TaSi (P-6m2), on the lattice of TaAs
functional: hybrid DFT (HSE06)
density of states within about 0.2 eV of the Fermi energy: 0.703 states/eV per atom
⟨vF⟩: 3.710 10⁵ m/s

AcSBr (P4/nmm), -1.2% uniaxial strain along [001]
functional: hybrid DFT (HSE06)
average volume per atom: 31.6 Å^3/atom

α-PbO2-type GeO2
functional: GW (G0W0 from PBE)
theoretical E_gap: 3.63 eV
observed: GeO2 (rutile, P42/mnm): optical gap 5.35 eV (direct-allowed transition)

LuInSe2 (R-3m)
functional: DFT (PBEsol)
C13: 29.40 GPa
C33: 86.36 GPa
C44: 29.38 GPa
Poisson's ratio from the Hill-averaged bulk and shear moduli: 0.251
longitudinal wave velocity of the polycrystalline aggregate: 3.353 km/s
vt (polycrystal): 1.934 km/s

BaCuSi2 (R-3m)
functional: DFT (PBEsol)
compression modulus: 71 GPa

LuInOS (Cmme)
functional: DFT (PBEsol)
density of states within about 0.2 eV of the Fermi energy: 0.288 states/eV per atom

2H graphite (C), +2% uniaxial strain along [1-100]
functional: r2SCAN+rVV10
remark: doubtful; without LO-TO splitting
highest optical phonon frequency at Γ: 1585 cm⁻¹
observed: unstrained C (graphite, P63/mmc): highest zone-centre phonon 1588 cm⁻¹ (E1u infrared-active mode, infrared spectroscopy)

Zn5S4Se (Cm)
functional: hybrid DFT (HSE06)
average electron effective mass: 0.18 m₀

Ge11Sn5 (P3m1)
functional: SOGGA
remark: doubtful: it includes the strain energy of another functional's geometry
formation enthalpy: 0.09 eV per atom

NiAuCu2Sn8 (I4/mmm)
functional: hybrid DFT (HSE06)
density of states within about 0.4 eV of the Fermi energy: 0.364 states/eV per atom

RbCN (Cc), on the lattice of KCN
functional: G0W0+BSE
binding energy of the lowest zero-momentum exciton: 2.556 eV
lowest bright exciton energy: 6.162 eV
refractive index at λ = 589 nm from the Bethe–Salpeter equation: 1.525

LiIBr2 (P63/mmc)
functional: DD-RSH-CAM
theoretical smallest valence-to-conduction band gap at the same k-point: 2.509 eV

Mg3CdO4 (P4/mmm), on the lattice of Mg3ZnO4
functional: DFT (r2SCAN)
average nearest-neighbour interatomic distance: 2.021 Å
average Cd-site bond length (6 nearest neighbors): 2.156 Å

K2HgSe2 (I4/mmm)
functional: DFT (r2SCAN)
average electron effective mass: 0.40 m₀

Ba3NiO4 (R-3c), -1.2% uniaxial strain along [11-20]
functional: DFT (r2SCAN)
largest on-site spin moment: 1.370 μB
strain energy: 0.925 meV per atom
σ_uniaxial (tensile > 0): -1.363 GPa

RuAl2 (Fddd)
functional: PET-OMAD-S (machine-learned potential)
VRH shear modulus G: 96.13 GPa
aggregate Young's modulus Y (VRH): 241.6 GPa
Poisson's ratio from the Hill-averaged bulk and shear moduli: 0.257
longitudinal wave velocity of the polycrystalline aggregate: 6.842 km/s
vt (polycrystal): 3.916 km/s
elastic Debye temperature θD: 541.5 K
observed: Debye temperature 520 K (orthorhombic TiSi2 type, ceramic, from elastic constants, ultrasonic pulse echo)

W4VN5 (P-6m2)
functional: DFT (r2SCAN)
formation enthalpy: -0.43 eV per atom

VAu (P4/nmm), on the lattice of TiAu
functional: DFT (PBEsol)
density of states within about 0.2 eV of the Fermi energy: 1.070 states/eV per atom
⟨vF⟩: 2.452 10⁵ m/s
spin polarisation in the vicinity of the Fermi level: 14.08 %
largest on-site spin moment: 0.572 μB

HgSb2Se2Cl2 (C2/m), +2.4% biaxial strain in the (001) plane
functional: DFT (r2SCAN)
average volume per atom: 30.2 Å^3/atom

Cd3Pt4Cu (I4/mmm)
functional: DFT (PBEsol)
C33: 220.9 GPa
C44: 77.42 GPa
Poisson's ratio from the Hill-averaged bulk and shear moduli: 0.357
longitudinal wave velocity of the polycrystalline aggregate: 4.068 km/s
vt (polycrystal): 1.918 km/s
elastic Debye temperature θD: 256.1 K

Fe5S4 (I4/m)
functional: DFT (r2SCAN)
density of states within about 0.4 eV of the Fermi energy: 0.594 states/eV per atom
spin polarisation in the vicinity of the Fermi level: -34.24 %
maximum phonon frequency at Γ (simulation cell): 318.4 cm⁻¹
largest on-site spin moment: 3.293 μB

3R-WSe2
functional: rVV10
formation enthalpy: -0.46 eV per atom
observed: WSe2 (P63/mmc): formation enthalpy -185.3 kJ/mol (298 K)

Hg2STe (I-42d)
functional: DFT (r2SCAN)
minimum optical phonon frequency ω_min at the Γ point (imaginary modes negative): 16.65 cm⁻¹

BaMg2P2O8 (P-3)
functional: WC
compression modulus: 75 GPa

HgSc2Se2Te2 (C2), -1.5% biaxial strain in the (001) plane
functional: DFT (LDA)
average volume per atom: 30.2 Å^3/atom

ZrNiSi (Imma)
functional: BEEF-vdW
average volume per atom: 14.6 Å^3/atom

fluorite-type SrCl2 (Fm-3m), -2.4% uniaxial strain along [110]
functional: r2SCAN+D3(BJ)
strain energy: 1.701 meV per atom
σ_uniaxial (tensile > 0): -0.801 GPa

InSbO4 (I41/amd)
functional: hybrid DFT (HSE06)
formation enthalpy: -1.26 eV per atom

Mo3AsP2 (P-6m2)
functional: DFT (PBEsol)
density of states within about 0.2 eV of the Fermi energy: 0.432 states/eV per atom
VRH shear modulus G: 133.1 GPa
aggregate Young's modulus Y (VRH): 333.6 GPa
C11: 337.8 GPa
C12: 127.1 GPa
C13: 167.2 GPa

spinel Ni2GeO4, at 16 GPa
functional: HSE12s
theoretical E_gap: 4.90 eV

Cd4Hg2Se2Te3S (C2)
functional: DFT (PBEsol)
remark: doubtful: it relaxed to a cell whose proportions differ from the given one's by over 8%
maximum phonon frequency at Γ (simulation cell): 254.1 cm⁻¹
energy relative to the composition-weighted average of Cd2HgSeTe2 and Cd2HgSeS2 in their Imm2 forms: 15.20 meV per atom

Ba2SnS3 (P-3m1)
functional: DFT (PBEsol)
formation enthalpy: -1.54 eV per atom